{"compound": "Ba4Mo9S22", "space_group": "No. 2", "method": "r2SCAN+rVV10", "net magnetic moment [μB/atom]": 0.0}
{"compound": "YPd2Bi", "space_group": "Fm-3m", "system": "compare: mixture", "method": "DFT (PBEsol)", "volume in PBEsol [Å³ per atom]": 19.93, "formation energy in PBEsol [eV per atom]": -0.759}
{"compound": "Ba2AuSbO3", "space_group": "No. 107", "method": "hybrid DFT (HSE06)", "computed band gap [eV]": 0.3}
{"compound": "Co23B6", "space_group": "No. 225", "method": "DFT (r2SCAN)", "formation energy [eV/atom]": -0.1}
{"compound": "NaCo2MnO6", "space_group": "Cm", "method": "r2SCAN+U", "volume [Å³/atom]": 12}
{"compound": "CoMoAs2O6", "space_group": "No. 122", "method": "r2SCAN+U", "computed least direct gap [eV]": 1.52}
{"compound": "InBr", "space_group": "No. 221", "method": "r2SCAN+rVV10", "volume [Å³/atom]": 30, "experimental value": "InBr (Cmcm): volume = 32.67 Å³/atom (diffraction)"}
{"compound": "KF2", "space_group": "I4/mcm", "method": "PBE0", "computed least direct gap [eV]": 5.30, "density [g/cm³]": 2.49, "energy above competing phases [meV/atom]": 47}
{"compound": "tetragonal Ruddlesden-Popper Sr3Hf2O7", "space_group": "I4/mmm", "method": "HSE06+D3", "computed least direct gap [eV]": 5.48, "density [g/cm³]": 7.06, "energy above competing phases [meV/atom]": 39}
{"compound": "Sr3MoO6", "space_group": "P21/c", "system": "no spin", "method": "DFT (PBE)", "formation energy [eV/atom]": -2.6}
{"compound": "CuMnO2(OH)2", "space_group": "Pm", "method": "r2SCAN+rVV10", "remark": "the magnetic order is undecided", "net magnetic moment [μB/atom]": 0.2}
{"compound": "orthorhombic RuB2", "method": "DFT (r2SCAN)", "shear modulus [GPa]": 181, "Young's modulus [GPa]": 451, "experimental value": "Young's modulus = 366 GPa (polycrystal, nanoindentation)"}